First-principles data

## Ru4IrCu3Al6 (Amm2)
DFT (PBEsol) results
formation energy per atom: -0.45 eV per atom

## GST-124 (GeSb2Te4) (R3m)
r2SCAN+rVV10 results
remark: doubtful: it includes the strain energy of another functional's geometry
formation energy per atom: -0.08 eV per atom
experiment: GeSb2Te4 (layered tetradymite-like, R-3m): formation enthalpy = -79.14 kJ/mol (298 K, silver-saturated, extrapolated from 455-505 K, EMF of galvanic cells)

## In3Se2S (Cm), nanosheet, layer count 1
optB88-vdW results
remark: doubtful: it includes the strain energy of another functional's geometry
formation energy per atom: -0.51 eV per atom

## MgZrSb2 (R-3m)
DFT (PBE) results
formation energy per atom: -0.41 eV per atom

## C40 moly disilicide
rSCAN results
remark: doubtful: it includes the strain energy of another functional's geometry
formation energy per atom: -0.43 eV per atom
experiment: MoSi2 (tetragonal, I4/mmm): formation enthalpy = -131.9 kJ/mol, or -0.4557 eV/atom

## Y2ScInGa2N6 (Cm)
PET-OMat-S (machine-learned potential) results
formation energy per atom: -0.82 eV per atom

## Li2AgCd (F-43m)
PBE+D3 results
remark: doubtful: it includes the strain energy of another functional's geometry
formation energy per atom: -0.27 eV per atom

## Lu3ScS4 (Pm-3m)
r2SCAN meta-GGA results
formation energy per atom: -2.11 eV per atom

## Ge2ZrTiO8 (P2/m)
r2SCAN meta-GGA results
remark: doubtful: it includes the strain energy of another functional's geometry
formation energy per atom: -2.64 eV per atom

## Bi2InSbTe6 (Pm), sheet, 1 layer
MACE-MPA-0+D3(BJ) (machine-learned potential) results
formation energy per atom: -0.12 eV per atom

## karrooite (MgTi2O5) (Cmcm)
DFT (PBE) results
remark: doubtful: it includes the strain energy of another functional's geometry
formation energy per atom: -2.97 eV per atom
experiment: formation enthalpy = -2509.3 kJ/mol (298 K, solution calorimetry)

## YbSi (Cmcm)
DFT (PBEsol) results
formation energy per atom: -0.63 eV per atom
experiment: formation enthalpy = -102.2 kJ/mol (298 K, Knudsen effusion mass spectrometry and weight loss)

## ZrTiSi4 (P2/c)
vdW-DF-C09 results
remark: doubtful: it includes the strain energy of another functional's geometry
formation energy per atom: -0.62 eV per atom

## Ta6CN2 (P312)
DFT-LDA results
formation energy per atom: -1.03 eV per atom

## HfZrS6 (Pm)
MACE-MPA-0+D3(BJ) (machine-learned potential) results
formation energy per atom: -1.37 eV per atom

## CdMg5Se6 (P3m1)
SevenNet-0 (machine-learned potential) results
formation energy per atom: -1.15 eV per atom

## HfCoGa (P-62m)
DFT-LDA results
remark: doubtful: it includes the strain energy of another functional's geometry
formation energy per atom: -0.63 eV per atom

## Li2ScInO4 (I-4m2)
SevenNet-0 (machine-learned potential) results
formation energy per atom: -2.37 eV per atom

## Ca2SnP2Cl2 (Pm)
DFT (PBEsol) results
formation energy per atom: -1.19 eV per atom

## SnSiO4 (I41/amd)
DFT (PBE) results
formation energy per atom: -2.06 eV per atom

## Y3NbO7 (Cmcm)
DFT (PBEsol) results
formation energy per atom: -3.46 eV per atom

## TaNbN2Br2 (P3m1)
PBE+D3(BJ) results
formation energy per atom: -0.56 eV per atom

## Al5InAs6 (P31m)
PET-OMat-S (machine-learned potential) results
formation energy per atom: -0.43 eV per atom

## Sr2ZrTiO6 (I4/m)
DFT (PBEsol) results
formation energy per atom: -3.34 eV per atom